compound & space group & system & method & volume [Å³/atom] & observed \\
\hline
ordered Ge1.5Si1.5N4 & #174 & biaxially strained by +0.8% in the (11-20) plane & GGA-PBE & 11.8 & - \\
Na5InS4 & #11 & biaxially strained by +1.5% in the (010) plane & GGA-PBEsol & 23.3 & - \\
ordered Cd0.2Hg0.8Te & #160 & - & PET-MAD-S 1.6+D3(BJ) (machine-learned potential) & 34.8 & - \\
Ga & #166 & - & GGA-PBEsol & 21.6 & Ga (Cmcm): volume = 18.63 Å³/atom (220 K, diffraction) \\
InBNP & P3m1 & -0.8% biaxial strain in the (0001) plane & GGA-PBEsol & 13.5 & - \\
ScNbMo2 & #10 & - & GGA-PBEsol & 16.8 & - \\
Ca2ZrSnO6 & #123 & P = 7.5 GPa & PET-MAD-S 1.6+D3(BJ) (machine-learned potential) & 12.8 & - \\
TaWCr2P4 & #38 & - & r²SCAN & 13.7 & - \\
HfTi2SiO8 & #6 & - & vdW-DF2 & 11.0 & - \\
In3Cl2I & #187 & - & MACE-MPA-0 (machine-learned potential) & 37.5 & - \\
HfNbN2 & P4/mmm & - & r²SCAN & 11.2 & - \\
ordered Zn0.75Hg0.25Te & #160 & - & rev-vdW-DF2 & 30.6 & - \\